antifluorite Li2Se [Fm-3m] was studied in DFT-PBEsol (remark: without LO-TO splitting), where its highest optical phonon frequency at Γ equals 352 cm⁻¹.

wurtzite CdS [P63mc] was studied in DFT-PBEsol, where its G_Hill equals 17.47 GPa, its E_Hill equals 47.94 GPa, its elastic constant C11 equals 87.00 GPa, its elastic constant C12 equals 53.36 GPa and its elastic constant C13 equals 45.90 GPa. In the lab, it shows a shear modulus of 15 GPa (hexagonal, 293 K, polycrystal average from single-crystal data), a Young's modulus of 42 GPa, a C11 of 86.5 GPa (greenockite, single crystal, 298 K), a C12 of 53.2 GPa (hexagonal, single crystal, constant electric field) and a C13 of 47.3 GPa.